First-principles data

When CsRbCaBr4 [I4mm] is calculated with r2SCAN+rVV10, the m_e* is 0.40 mₑ.
When platinum disulfide (PtS2) [P2_1/c] is calculated with r2SCAN+rVV10, the m_e* is 0.68 mₑ.
When RbPa2Br8 [P-1] is calculated with r2SCAN+rVV10, the m_e* is 2.70 mₑ.
We ran r2SCAN+U on Li2InCrO4 [I-4m2] and found that its m_e* is 1.00 mₑ.
When K4Cd2PbSn [Amm2] is calculated with r²SCAN, the m_e* is 0.51 mₑ.
We ran r²SCAN on PbB2S4 [Cccm] and found that its m_e* is 1.00 mₑ.
We ran r2SCAN+U on GeVF5 [C2/c] and found that its m_e* is 7.40 mₑ.
When cuprite (cuprous oxide) is calculated with r²SCAN, the m_e* is 0.95 mₑ. When it is measured, the electron mass is 1 m_e (cuprite, single crystal, 1.2 K, magneto-absorption up to 32 T with exciton level fit).